DFT results

r2SCAN meta-GGA predicts that PbLi$_{2}$GeSe$_{2}$S$_{2}$ (space group Fmm2) (remark: doubtful) has a harmonic mean of the directional hole effective masses of 0.667 m₀.

DFT (PBEsol) predicts that ordered Ta$_{0.5}$Nb$_{0.5}$Ni$_{3}$ (space group Cmmm) has an atomic volume of 11.9 Å^3/atom.

SevenNet-0 (machine-learned potential) gives RhSc$_{4}$Mg$_{3}$ (space group P4/mmm) (remark: doubtful: it relaxed to a cell whose proportions differ from the given one's by over 8%) a bulk modulus B of 59 GPa.

SevenNet-l3i5 (machine-learned potential) predicts that Y3Co2Ga (space group P4/mmm) (-0.75% biaxial strain in the (001) plane) has an atomic volume of 20.1 Å^3/atom.

DFT (PBEsol) predicts that InAlPb2 (space group P4/mmm) has an elastic constant C$_{13}$ of 41.42 GPa, an elastic constant C$_{33}$ of 54.20 GPa, an elastic constant C$_{44}$ of 15.38 GPa, a ν$_{VRH}$ of 0.395, an aggregate compressional wave velocity V$_{P}$ of 2.614 km/s and a polycrystalline transverse sound velocity of 1.090 km/s.

PET-OMat-S+D3(BJ) (machine-learned potential) gives Sn$_{3}$Zn$_{4}$GeN$_{8}$ (space group P1) (external pressure of 10 GPa) a lowest optical-branch frequency at the BZ center (negative for an imaginary mode) of 93.65 cm⁻¹.

DFT (PBEsol) gives HgMg$_{2}$SeTe$_{2}$ (space group Cm) a lowest optical-branch frequency at the BZ center (negative for an imaginary mode) of 31.96 cm⁻¹.

When unstrained Ti (P63/mmc) is measured, the volume is 17.64 Å³/atom (diffraction). AM05 predicts that alpha-Ti (+0.5% axial strain in the [11$\bar{2}$0] direction) has an atomic volume of 16.7 Å^3/atom.

r2SCAN meta-GGA gives Li$_{2}$PdBa (space group R$\bar{3}$m) a ΔE$_{f}$ of -0.20 eV atom⁻¹.

HSE06 hybrid DFT gives BiSr$_{2}$SbO$_{6}$ (space group R$\bar{3}$) an atomic volume of 14.7 Å^3/atom.

HSE06 hybrid DFT predicts that Cd$_{3}$LiRbO$_{4}$ (space group Cm) has an atomic volume of 15.6 Å^3/atom.

HSE06+D3(BJ) predicts that TiHf$_{2}$S$_{2}$Se$_{4}$ (space group C2/m) (remark: doubtful: it includes the strain energy of another functional's geometry) has a ΔE$_{f}$ of -1.54 eV atom⁻¹.